Simulation summary

According to DFT-PBE, GaYN2 (#187) has a Voigt–Reuss–Hill shear modulus of 48.37 GPa, an E_VRH of 128.2 GPa, a C11 of 172.6 GPa, a C12 of 126.9 GPa, a C13 of 72.52 GPa and a C33 of 211.2 GPa.
According to SevenNet-0 (machine-learned potential), Sc6GaN7 (#12) has a Voigt–Reuss–Hill shear modulus of 108.4 GPa and an E_VRH of 275.5 GPa.
According to PBE+D3(BJ), zinc-blende AlP has a Voigt–Reuss–Hill shear modulus of 46.98 GPa, an E_VRH of 119.8 GPa, a C11 of 130.4 GPa, a C12 of 67.72 GPa and a C44 of 61.63 GPa.
At the MACE-MPA-0 (machine-learned potential) level, Ga2CS (#160) shows a Voigt–Reuss–Hill shear modulus of 41.41 GPa, an E_VRH of 104.9 GPa, a C11 of 160.2 GPa, a C12 of 58.19 GPa, a C13 of 26.07 GPa and a C33 of 138.8 GPa.
According to SevenNet-l3i5 (machine-learned potential), B1 YSb has a Voigt–Reuss–Hill shear modulus of 28.68 GPa, an E_VRH of 74.38 GPa, a C11 of 144.7 GPa, a C12 of 19.18 GPa and a C44 of 15.92 GPa.
At the SevenNet-l3i5 (machine-learned potential) level, MnFe2Co8Ni (#35) shows a Voigt–Reuss–Hill shear modulus of 84.41 GPa and an E_VRH of 222.7 GPa.
According to PET-MAD-S 1.6 (machine-learned potential), InB3P4 (P-43m) has a Voigt–Reuss–Hill shear modulus of 76.32 GPa, an E_VRH of 191.5 GPa, a C11 of 208.8 GPa, a C12 of 90.71 GPa, a C44 of 90.63 GPa and an isotropic Poisson ratio (VRH) of 0.255.
At the PET-OMat-S (machine-learned potential) level, CsYSn2O6 (#123) shows a Voigt–Reuss–Hill shear modulus of 81.22 GPa, an E_VRH of 203.6 GPa, a C11 of 241.6 GPa, a C12 of 92.61 GPa, a C13 of 72.38 GPa and a C33 of 278.6 GPa.
Measurements on HfO2 (P21/c) find a shear modulus of 109.2 GPa (powder, sonic resonance at room temperature), a Young's modulus of 240 GPa (monoclinic, 298 K) and a Debye temperature of 484 K (polycrystal, from elastic constants, from sonic-resonance elastic moduli). Measurements on HfO2 (phase not stated) find a Poisson's ratio of 0.2. At the PET-OMat-S (machine-learned potential) level, monoclinic HfO2 (#14) shows a Voigt–Reuss–Hill shear modulus of 97.80 GPa, an E_VRH of 253.7 GPa, an isotropic Poisson ratio (VRH) of 0.297, a polycrystalline longitudinal sound velocity of 5.823 km s⁻¹, a transverse sound velocity vt of the polycrystalline aggregate of 3.130 km s⁻¹ and a θD^el of 458.7 K.
At the MACE-MPA-0 (machine-learned potential) level, ScPb2TaO6 (Amm2) shows a Voigt–Reuss–Hill shear modulus of 52.08 GPa, an E_VRH of 133.9 GPa, an isotropic Poisson ratio (VRH) of 0.285, a polycrystalline longitudinal sound velocity of 4.500 km s⁻¹, a transverse sound velocity vt of the polycrystalline aggregate of 2.468 km s⁻¹ and a θD^el of 337.5 K.
At the MACE-MPA-0 (machine-learned potential) level, Hf2WC3 (I4/mmm) shows a Voigt–Reuss–Hill shear modulus of 209.2 GPa, an E_VRH of 518.1 GPa, a C11 of 611.0 GPa, a C12 of 214.6 GPa, a C13 of 156.2 GPa and a C33 of 692.6 GPa.
In the lab, Si3N4 (P63/m) shows a shear modulus of 121 GPa (ceramic, hot-pressed NC-132, with sintering additive, uncorroded). In the lab, Si3N4 (phase not stated) shows a Young's modulus of 310 GPa (bulk). At the SevenNet-l3i5 (machine-learned potential) level, willemite-II Si3N4 (#220) shows a Voigt–Reuss–Hill shear modulus of 150.8 GPa, an E_VRH of 377.0 GPa and a total-energy difference E − E_P63/m of 93.41 meV/atom.
At the PET-OMat-S (machine-learned potential) level, Co6Ir (#164) shows a Voigt–Reuss–Hill shear modulus of 102.3 GPa, an E_VRH of 258.6 GPa, a C11 of 343.6 GPa, a C12 of 124.4 GPa, a C13 of 91.77 GPa and a C33 of 338.4 GPa.
According to DFT-r2SCAN, TiCo2Be (#225) has a Voigt–Reuss–Hill shear modulus of 126.0 GPa, an E_VRH of 314.6 GPa, a C11 of 366.7 GPa, a C12 of 128.4 GPa, a C44 of 130.9 GPa and an isotropic Poisson ratio (VRH) of 0.248.
According to PET-OMat-S+D3(BJ) (machine-learned potential), LuCuBiI (#156) has a Voigt–Reuss–Hill shear modulus of 1.90 GPa, an E_VRH of 5.60 GPa, a C11 of 39.35 GPa, a C12 of 36.77 GPa, a C13 of 28.59 GPa and a C33 of 34.74 GPa.
At the PET-OMAD-S (machine-learned potential) level, NbTi3Ge4 (Pmmm) shows a Voigt–Reuss–Hill shear modulus of 39.01 GPa and an E_VRH of 106.0 GPa.
According to DFT-PBEsol, Hg2Zn2S3Se (#156) (remark: doubtful) has a Voigt–Reuss–Hill shear modulus of 18.79 GPa, an E_VRH of 51.27 GPa, a C11 of 83.09 GPa, a C12 of 50.07 GPa, a C13 of 46.75 GPa and a C33 of 120.4 GPa.
At the DFT (LDA) level, ZnP4 (P21/c) shows a Voigt–Reuss–Hill shear modulus of 40.04 GPa, an E_VRH of 101.6 GPa, an isotropic Poisson ratio (VRH) of 0.269, a polycrystalline longitudinal sound velocity of 5.935 km s⁻¹, a transverse sound velocity vt of the polycrystalline aggregate of 3.334 km s⁻¹ and a θD^el of 425.8 K.
At the SevenNet-l3i5 (machine-learned potential) level, KLaSn2O6 (#123) shows a Voigt–Reuss–Hill shear modulus of 81.37 GPa, an E_VRH of 206.0 GPa, a C11 of 268.1 GPa, a C12 of 76.53 GPa, a C13 of 87.81 GPa and a C33 of 280.0 GPa.
At the PET-OMat-S (machine-learned potential) level, PbSi9 (#82) shows a Voigt–Reuss–Hill shear modulus of 50.73 GPa, an E_VRH of 124.8 GPa, a C11 of 135.0 GPa, a C12 of 42.56 GPa, a C13 of 52.43 GPa and a C33 of 127.8 GPa.
According to PET-OMat-S (machine-learned potential), Hf3Mn (P4/mmm) has a Voigt–Reuss–Hill shear modulus of 40.02 GPa, an E_VRH of 107.4 GPa, an isotropic Poisson ratio (VRH) of 0.342, a polycrystalline longitudinal sound velocity of 3.590 km s⁻¹, a transverse sound velocity vt of the polycrystalline aggregate of 1.760 km s⁻¹ and a θD^el of 220.6 K.
According to PET-OMAD-S (machine-learned potential), WMo3Ir2Pt2 (#25) has a Voigt–Reuss–Hill shear modulus of 146.0 GPa and an E_VRH of 378.2 GPa.
At the PET-OMat-S (machine-learned potential) level, antiperovskite Sc3SnC shows a Voigt–Reuss–Hill shear modulus of 79.54 GPa, an E_VRH of 189.3 GPa, a C11 of 220.0 GPa, a C12 of 42.64 GPa, a C44 of 73.96 GPa and an isotropic Poisson ratio (VRH) of 0.190.
According to DFT-PBEsol, Cu2InAlO4 (#10) has a Voigt–Reuss–Hill shear modulus of 54.72 GPa, an E_VRH of 146.9 GPa and a direction-averaged hole mass mh (harmonic mean) of 1.097 mₑ.
According to rVV10, Mo4S3Te5 (P3m1) has a Voigt–Reuss–Hill shear modulus of 30.11 GPa, an E_VRH of 74.35 GPa, a C11 of 141.5 GPa, a C12 of 35.16 GPa, a C13 of 14.81 GPa and a C33 of 56.35 GPa.
According to EAM (force field), Pd3AuCu4 (#25) has a Voigt–Reuss–Hill shear modulus of 36.35 GPa, an E_VRH of 100.6 GPa, an isotropic Poisson ratio (VRH) of 0.384, a polycrystalline longitudinal sound velocity of 4.067 km s⁻¹, a transverse sound velocity vt of the polycrystalline aggregate of 1.767 km s⁻¹ and a θD^el of 248.1 K.
According to DFT-PBEsol, Sn2CdSeTe2 (#156) has a Voigt–Reuss–Hill shear modulus of 20.97 GPa, an E_VRH of 55.54 GPa, a C11 of 81.53 GPa, a C12 of 35.58 GPa, a C13 of 43.06 GPa and a C33 of 68.36 GPa.
According to DFT-PBEsol, In2AlP3 (#119) has a Voigt–Reuss–Hill shear modulus of 35.70 GPa, an E_VRH of 91.85 GPa, a C11 of 127.6 GPa, a C12 of 32.47 GPa and a C13 of 55.87 GPa.
According to PET-OMat-S (machine-learned potential), HfSi5C4Ge2 (Pmm2) has a Voigt–Reuss–Hill shear modulus of 41.67 GPa and an E_VRH of 113.0 GPa.
At the EAM (force field) level, TiTa (Cmmm) shows a Voigt–Reuss–Hill shear modulus of 48.87 GPa, an E_VRH of 131.1 GPa, an isotropic Poisson ratio (VRH) of 0.342, a polycrystalline longitudinal sound velocity of 4.372 km s⁻¹, a transverse sound velocity vt of the polycrystalline aggregate of 2.144 km s⁻¹ and a θD^el of 274.2 K.
As measured, GaP (F-43m) has a Young's modulus of 142 GPa. As measured, GaP (zincblende, F-43m) has a shear modulus of 58 GPa (isotropic polycrystal average). According to BLYP+D3, 2H-GaP has a Voigt–Reuss–Hill shear modulus of 51.34 GPa, an E_VRH of 124.3 GPa, a C11 of 142.7 GPa, a C12 of 40.43 GPa and a C13 of 24.18 GPa.
According to DFT-PBE, Ca2SiN2Cl2 (#12) (external pressure of 2 GPa) has a Voigt–Reuss–Hill shear modulus of 19.10 GPa and an E_VRH of 51.11 GPa.